First-principles data

Crystal & Space group & Case & Functional & Result & experiment \\
\hline
Pb2STe & C2/m & - & PBEsol & length of lattice vector a 7.507 Å; lattice constant b 13.22 Å; lattice parameter c 7.538 Å; crystal density 8.118 g/cc; average nearest-neighbor distance 2.975 Å; conventional unit cell angle β 109.6 deg & - \\
Al7Cu2Co2Ru4 & Cm & - & PBEsol & length of lattice vector a 14.50 Å; lattice constant b 3.017 Å; lattice parameter c 9.099 Å; conventional unit cell angle β 102.0 deg & - \\
ordered InSb0.5As0.5 & P-4m2 & - & PBE & length of lattice vector a 4.540 Å; lattice parameter c 6.407 Å & - \\
NbZr2N3 & P-3m1 & - & PBE & length of lattice vector a 3.207 Å; lattice parameter c 7.851 Å & - \\
α-AgF2 & - & - & r²SCAN+D3(BJ) & length of lattice vector a 5.201 Å; lattice constant b 5.639 Å; lattice parameter c 5.572 Å; crystal density 5.929 g/cc; average nearest-neighbor distance 2.089 Å; mean interlayer d-spacing 2.786 Å & a = 5.101, b = 5.568, c = 5.831 Å (diffraction, on the paper's own axes), density = 5.942 g/cm³ (293 K) \\
Al2CuIr & - & (110) film, film thickness ~8 Å & PBEsol & length of lattice vector a 4.194 Å; lattice constant b 5.979 Å; average nearest-neighbor distance 2.528 Å; out-of-plane distance between the outermost atoms 6.594 Å & - \\
Cr2ThB6 & Immm & F replacing B (site 2 of 2), 5.56% F doping & r2SCAN & length of lattice vector a 3.107 Å; lattice constant b 6.658 Å; lattice parameter c 8.443 Å; mean dopant-site bond length (CN = 3) 2.097 Å; per-atom volume change ΔV/V0 2.845 % & - \\
6R-TaS2 & R3m & - & r²SCAN+rVV10 & length of lattice vector a 3.343 Å; lattice parameter c 35.98 Å & a = 3.335, c = 35.85 Å (6R) \\
antiperovskite InSc3N & - & - & PBE & length of lattice vector a 4.470 Å; crystal density 4.904 g/cc; average nearest-neighbor distance 2.420 Å; average distance from N to its 6 nearest neighbors 2.235 Å & a = 4.45 Å (powder) \\
ordered Ta0.75Nb0.25S2 & Pmm2 & - & PBE+D3(BJ) & length of lattice vector a 3.297 Å; lattice constant b 11.64 Å; lattice parameter c 5.720 Å & - \\
WSSe & P-6m2 & Mo substituting for W (next to 6 S), 1 in 8 & PBE+D3(BJ) & length of lattice vector a 3.215 Å; lattice parameter c 12.45 Å; mean dopant-site bond length (CN = 6) 2.420 Å; per-atom volume change ΔV/V0 -0.080 % & - \\
SnZnO3 & R32 & Cl replacing O (site 2 of 2), 1-in-24 replacement & PBE & length of lattice vector a 5.391 Å; lattice parameter c 14.77 Å; mean dopant-site bond length (CN = 4) 2.529 Å; per-atom volume change ΔV/V0 4.780 % & - \\
MoTaS4 & P-6m2 & Cl replacing S (next to 3 Mo), 25% Cl doping & PBE+D3(BJ) & length of lattice vector a 3.229 Å; lattice parameter c 12.12 Å; mean dopant-site bond length (CN = 3) 2.551 Å; per-atom volume change ΔV/V0 1.128 % & - \\
WTaSe4 & - & sheet & PBEsol & length of lattice vector a 3.352 Å; lattice constant b 5.812 Å; average nearest-neighbor distance 2.541 Å; out-of-plane distance between the outermost atoms 3.373 Å; average distance from Ta to its 6 nearest neighbors 2.568 Å & - \\
ordered Sr0.5Ca0.5 & Pm-3m & - & PBEsol & length of lattice vector a 4.495 Å; crystal density 2.334 g/cc; average nearest-neighbor distance 3.893 Å; average distance from Sr to its 8 nearest neighbors 3.893 Å & - \\
Bi2SeTe2 & R3m & - & PBE+D3(BJ) & length of lattice vector a 4.302 Å; lattice parameter c 29.46 Å; crystal density 7.935 g/cc; average nearest-neighbor distance 3.019 Å; mean interlayer d-spacing 9.819 Å & Bi2SeTe2 (kawazulite, R-3m): density = 7.5 g/cm³ \\